Calculated properties

| compound | symmetry | functional | remark | result | lab value |
|---|---|---|---|---|---|
| Ba2Si (dibarium silicide) | Fm-3m | HSE06 hybrid DFT | - | computed minimum direct energy gap 0.39 eV; computed fundamental gap including spin–orbit effects 0.33 eV; computed Eg^dir (with SOC) 0.33 eV | - |
| Ag2TcCl6 | R-3 | HSE06 hybrid DFT | - | computed minimum direct energy gap 2.69 eV | - |
| SrInP | P3m1 | HSE06 hybrid DFT | - | computed minimum direct energy gap 0.95 eV; computed fundamental gap including spin–orbit effects 0.85 eV | - |
| C12H16CaN12O16Rb2 | C2/m | HSE06 hybrid DFT | - | computed minimum direct energy gap 6.27 eV; computed fundamental gap including spin–orbit effects 6.20 eV | - |
| C6H4AgN3O3 | P-1 | HSE06 hybrid DFT | - | computed minimum direct energy gap 3.37 eV; computed fundamental gap including spin–orbit effects 3.25 eV | - |
| PdGeSe4 | P2/m | HSE06 hybrid DFT | - | computed minimum direct energy gap 0.68 eV; computed fundamental gap including spin–orbit effects 0.13 eV; computed Eg^dir (with SOC) 0.68 eV | - |
| FeBrO2 | P2/c | HSE06 hybrid DFT | - | computed minimum direct energy gap 1.11 eV | - |
| Rb2MgSe2 | Ibam | HSE06 hybrid DFT | - | computed minimum direct energy gap 3.51 eV; computed fundamental gap including spin–orbit effects 3.23 eV | - |
| SrGa2Te4 | I4/m | HSE06 hybrid DFT | - | computed minimum direct energy gap 1.81 eV; computed fundamental gap including spin–orbit effects 0.85 eV; computed Eg^dir (with SOC) 1.79 eV | SrGa2Te4 (I4/mcm): band gap 0.93 eV (powder, 295 K, diffuse reflectance) |
| Li3Pr2(BO3)3 | P21/c | HSE06 hybrid DFT | 4f levels left out | computed minimum direct energy gap 6.43 eV | - |
| LaTeCl | Pnma | HSE06 hybrid DFT | - | computed minimum direct energy gap 1.54 eV; computed fundamental gap including spin–orbit effects 1.33 eV; computed Eg^dir (with SOC) 1.33 eV | - |
| Sr2MgMoO6 (strontium magnesium molybdenum oxide) | C2/m | HSE06 hybrid DFT | - | computed minimum direct energy gap 3.55 eV; computed fundamental gap including spin–orbit effects 3.54 eV | Sr2MgMoO6 (I4/m): band gap 2.7 eV (powder, diffuse reflectance) |
| Ca2ZnO3 | Cmc21 | HSE06 hybrid DFT | - | computed minimum direct energy gap 4.19 eV; computed fundamental gap including spin–orbit effects 4.07 eV | - |
| Sr3Ca3SnS8 | R-3m | HSE06 hybrid DFT | - | computed minimum direct energy gap 2.09 eV; computed fundamental gap including spin–orbit effects 2.05 eV; computed Eg^dir (with SOC) 2.05 eV | - |
| Na5Nd4Si4O16F | I-4 | HSE06 hybrid DFT | 4f levels left out | computed minimum direct energy gap 6.36 eV | - |
| KGaI2 | Cm | HSE06 hybrid DFT | - | computed minimum direct energy gap 2.52 eV; computed fundamental gap including spin–orbit effects 2.46 eV; computed Eg^dir (with SOC) 2.46 eV | - |